First-principles data

[HSEsol] MnCr2O4 (space group Fd-3m, cubic): largest spin moment on one atom = 3.957 μB
[PET-MAD-S 1.6 (machine-learned potential)] Li3BiO4 (space group Pmn2_1, orthorhombic): volume = 11.9 Å³/atom
[PBE+D3] Bi2S3, sheet, +1.2% biaxial strain in its plane: electron affinity = 5.40 eV
[PBE] CoPtCu6 (space group P-6m2, hexagonal), under biaxial strain of +1.5% in the (0001) plane, other dimensions fixed: magnetic moment = 0.20 μB/atom
[PBEsol] SnGe2O6 (space group C222, orthorhombic): electron effective mass = 0.39 m_e
[PBE] BaSrHf2O6 (space group P4/mmm, tetragonal), uniaxial strain ∥ [110]: +1% (remark: doubtful: the cells may differ in a second way, such as a distortion that only some of them made, so their differences needn't come from the stated change): hole mass (harmonic mean over directions) = 1.274 m_e, energy relative to the unstrained cell = -0.655 meV/atom, uniaxial stress, positive in tension = 2.733 GPa
[PBEsol] RuS2 (space group P4_2/mnm, tetragonal): volume = 16.9 Å³/atom [lab value: RuS2 (Pa-3): volume = 14.72 Å³/atom (diffraction)]
[PBEsol] NbMoB4 (space group Pmmm, orthorhombic): density of states within about 0.2 eV of the Fermi level = 0.406 states/eV per atom
[LAK] LiInNCl (space group R3m, rhombohedral) (remark: doubtful): hole mass (harmonic mean over directions) = 0.489 m_e
[PBE] TiCrC (space group R3m, rhombohedral): formation energy = -0.38 eV/atom
[PBE+D3(BJ)] MgO (space group Fm-3m): calculated smallest direct gap = 4.378 eV [lab value: band gap = 7.8 eV]
[PBEsol] vacancy-ordered double perovskite Cs2TeCl6 (space group Fm-3m), at 2 GPa: lowest optical phonon at the zone centre (negative if imaginary) = 55.37 cm⁻¹, mean electronic relative permittivity = 3.863
[PBEsol] ordered Mg0.5Zn0.5O (space group P-3m1, trigonal), +2.4% [11-20] uniaxial strain, lateral dimensions fixed: calculated band gap = 1.79 eV [lab value: Mg0.5Zn0.5O (alloy): band gap = 4.5 eV (film)]
[PET-MAD-S 1.6 (machine-learned potential)] ordered InSe0.5S0.5 (space group Pmn2_1, orthorhombic) (remark: doubtful: it relaxed to a cell whose proportions differ from the given one's by over 8%): volume = 26.2 Å³/atom
[LDA] MgMn2Se4 (space group Fd-3m, cubic), moments aligned ferromagnetically: lattice constant a = 10.30 Å, density = 5.473 g/cm³, mean distance to the nearest neighbour = 2.440 Å
[r²SCAN] Li2Sr6SbAsO12 (space group R-3), -1.6% biaxial strain in the (11-20) plane: volume = 13.3 Å³/atom
[HSE06@PBE] ZnSiS3 (space group R3c, rhombohedral), +2% [0001] uniaxial strain, lateral dimensions fixed (remark: doubtful: the step to a band edge, which was taken from another method's bands, may not hold here): calculated band gap = 0.95 eV
[LDA] ordered MoSe1.5Te0.5 (space group P-6m2, hexagonal), P3m1-ordered, unlike-pair fraction 15% (remark: doubtful: it includes the strain energy of another functional's geometry): energy relative to the P3m1 order with 6% unlike pairs = 1.225 meV/atom
[PBEsol] ScInN2 (space group R-3m), -0.75% biaxial strain in the (0001) plane: calculated smallest direct gap = 2.594 eV
[PBE+D3(BJ)] LaSbN2I2 (space group Pmm2, orthorhombic): volume = 26.6 Å³/atom
[SevenNet-0 (machine-learned potential)] SnS, 2D slab, in the SnSe lattice: lowest optical phonon at the zone centre (negative if imaginary) = 51.58 cm⁻¹
[PW91] Sc3C2I (space group P-3m1): hole mass (harmonic mean over directions) = 0.371 m_e
[r²SCAN] RuIr2NbO8 (space group Cmm2, orthorhombic), uniaxial strain ∥ [001]: +1.6%: calculated band gap = 0.00 eV
[PBE] ordered Ga0.5Al0.5Bi (space group P-4m2, tetragonal), +2% [001] uniaxial strain, lateral dimensions fixed (remark: without LO-TO splitting): highest zone-center phonon = 259 cm-1
[r2SCAN+D3(BJ)] W2TiMoSe8 (space group Pmm2), at 1.5 GPa: volume = 20.2 Å³/atom
[PET-OMat-S (machine-learned potential)] CdSb-type ZnSb, at a pressure of 4 GPa: volume = 23.5 Å³/atom [lab value: ZnSb (Pbca) at ambient pressure: volume = 24.41 Å³/atom (diffraction)]
[PBEsol] GaAl2N3 (space group Cm), Cm order with 50% unlike pairs: density = 4.261 g/cm³, mean distance to the nearest neighbour = 1.899 Å, lattice constant a = 11.48 Å, lattice constant b = 3.136 Å, lattice constant c = 7.419 Å, β of the conventional cell = 104.8 °
[PET-OMat-S (machine-learned potential)] MgS3 (space group P-421m) (remark: doubtful: it relaxed to a cell whose proportions differ from the given one's by over 8%): lowest optical phonon at the zone centre (negative if imaginary) = 71.53 cm⁻¹
[WC] Fe3Li (space group Pm-3m, cubic): density of states within about 0.2 eV of the Fermi level = 0.719 states/eV per atom, mean Fermi velocity = 3.307 10⁵ m/s, spin polarisation near the Fermi level = 10.87 %, largest spin moment on one atom = 1.923 μB
[PBE] Al5BN3P3 (space group Cm): density of states within about 0.4 eV of the Fermi level = 0.048 states/eV per atom
[PET-OMat-S (machine-learned potential)] CoCu2 (space group P-3m1, trigonal), in the PtCu2 lattice (remark: without LO-TO splitting): highest zone-center phonon = 198 cm-1
[SevenNet-0 (machine-learned potential)] WNb2 (space group Fmmm), on the lattice of WMo2: lowest optical phonon at the zone centre (negative if imaginary) = 81.95 cm⁻¹